DFT results

compound  space group  theory  remark  result  measured
1T-PtS2  P-3m1  OFR2  -  average volume per atom 19.2 A^3/atom  volume = 18.26 Å³/atom (diffraction)
perovskite F3KZn  -  revPBE+D3  -  elastic modulus C33 115 GPa; elastic modulus C44 32.6 GPa; elastic modulus C66 32.6 GPa  C44 = 38.1 GPa
CdCl2-type Cl2Ni  R-3m  vdW-DF2  in its own antiferromagnetic order  net magnetic moment μ 0.00 μB/atom  -
yellow-phase CsI3Pb  -  DFT-r2SCAN  -  ΔHf -1.21 eV/atom  formation enthalpy = -538.9 kJ/mol, or -1.117 eV/atom (solution calorimetry in DMSO)
CsCl-type GaRu  -  revTPSS  -  spin magnetic moment of Ru 0.00 Bohr magnetons  -
NaP2S6Yb  P-1  HSE06+D3  -  computed min. direct gap 1.73 eV  -
2-MnP4  P-1  DFT-HSE06  -  computed band gap 1.59 eV  MnP4 (monoclinic 8-layer (8L), C2/c): band gap = 0.28 eV (single crystal, thermal gap, twice the resistivity activation energy, resistivity vs temperature)
InVO4  Cmcm  r2SCAN+rVV10  -  energy required to separate the solid into free neutral atoms 5.48 eV/atom  -